Calculated properties

GFN1-xTB (tight binding) run on rhombohedral ordered Sn0.5Ge0.25Si0.25 (space group R3m, rhombohedral), biaxially strained by +3.6% in the (0001) plane, cell otherwise fixed finished: strain energy per atom = 31.19 meV per atom, average of the two in-plane principal stresses (tension taken as positive) = 4.569 GPa
LDA run on trigonal GePbCSn (space group P3m1, trigonal) finished: mean density of states in a window of roughly ±0.2 eV centred on E_F = 0.305 states/eV per atom
SCAN run on tetragonal CuZnO2 (space group P4/nmm, tetragonal) finished: mean density of states in a window of roughly ±0.4 eV centred on E_F = 0.281 states/eV per atom
PET-OMat-S (machine-learned potential) run on hexagonal ordered Ge1.5Si1.5N4 (space group P-6, hexagonal) finished: volume per atom = 12 Å3/atom
SCAN run on tetragonal ordered Sr0.5Ca0.5RuO3 (space group I-42m, tetragonal) finished: mean density of states in a window of roughly ±0.2 eV centred on E_F = 0.812 states/eV per atom
PBEsol run on InGaAl2O6 (space group R3), -1.5% biaxial strain in the (0001) plane finished: volume per atom = 10 Å3/atom
PBE+D3(BJ) run on monoclinic ordered W0.25Mo0.75Te2 (space group Pm, monoclinic) finished: heat of formation = -0.2 eV per atom
PET-MAD-S 1.6 (machine-learned potential) run on RbAgI2 (space group P-3m1), at 2 GPa finished: wavenumber of the lowest-lying optical phonon at the Brillouin zone centre (negative if imaginary) = 62.36 cm⁻¹
r2SCAN run on antifluorite Li2Te (space group Fm-3m, cubic) finished: volume per atom = 23 Å3/atom [measured: volume 22.93 Å³/atom (diffraction)]
PBE run on cubic Cs2PbF6 (space group Fm-3m, cubic) finished: shear modulus (VRH average) = 4.35 GPa, isotropic Young's modulus in the Voigt–Reuss–Hill (VRH) scheme = 11.61 GPa, single-crystal elastic constant C11 = 17.66 GPa, single-crystal elastic constant C12 = 8.70 GPa, single-crystal elastic constant C44 = 4.26 GPa
PBEsol run on Cd3ZnS4 (space group P-43m), +1.5% shear strain between [001] and [110] finished: average nearest-neighbor distance = 2.405 Å, shortest center-to-vertex distance in the S coordination polyhedron = 2.336 Å, first-shell S bond distance (max.) = 2.519 Å
PBE run on monoclinic Y3Ga4N7 (space group C2/m, monoclinic) (remark: doubtful: it includes the strain energy of another functional's geometry) finished: heat of formation = -0.7 eV per atom
SevenNet-0 (machine-learned potential) run on hexagonal Pd6GeSi2 (space group P-62m, hexagonal), +1% strain applied along the [11-20] axis (remark: doubtful: it relaxed to a cell whose proportions differ from the given one's by over 8%) finished: strain energy per atom = 0.182 meV per atom, σ (uniaxial, tension positive) = 0.365 GPa
PBE run on rhombohedral Mn2Ni4InSb (space group R-3m, rhombohedral), +0.5% equibiaxial strain in (0001) finished: total magnetic moment per atom = 1.0 μB per atom
PBE run on trigonal NaFe2O3 (space group P-3m1, trigonal) (remark: not the ground state) finished: largest on-site spin moment = 3.640 μB
PET-OMAD-S+D3(BJ) (machine-learned potential) run on monoclinic ordered MgIn0.5Al1.5O4 (space group Cm, monoclinic), -2.4% equibiaxial strain in (100) finished: strain energy per atom = 13.56 meV per atom, average of the two in-plane principal stresses (tension taken as positive) = -9.248 GPa